Calculated properties

r2SCAN+rVV10 predicts that rorisite (CaClF) has an average volume per atom of 16.8 A^3/atom. Measurements on it find a volume of 17.23 Å³/atom (diffraction).

PBEsol gives HfO2: monoclinic HfO2 with 1 Al and 1 N added, and 1 Hf and 2 O removed, in charge state −2, structure d482d9 an energy difference ΔE with respect to the starting configuration of -0.23 eV.

r2SCAN solubility by mass action in a pair-diffusion simulation gives 35 nm of Si with 4×10²⁰ cm⁻³ P on 4×10¹⁸ cm⁻³ B, after 0.001 s at 1220 °C an active surface dopant concentration Ns of 28.8 10¹⁹ cm⁻³.

r2SCAN predicts that the diamond (111) surface with 2/3 ML of F and 1/3 ML of H has an ionisation energy of 6.66 eV and an EA of 2.28 eV.

HSE06 gives half-Heusler BiPdLu a calculated electronic band gap of 0.00 eV.

PBEsol predicts that Ir3ZrB4 (P6_3/m) has a density of 13.65 g/cm3 and a DOS at the Fermi level of 0.35 per eV per atom.

a hybrid's calculation of manganese's light (HSE06 ΔSCF on r2SCAN+U's structure, scaled to measurement) predicts that TiSc2O5 (C2/m) has a Mn⁴⁺ ²E emission energy of 1.81 eV.

r2SCAN gives Zn2AgPd (Fm-3m) a formation energy from the elements of -0.30 eV per atom.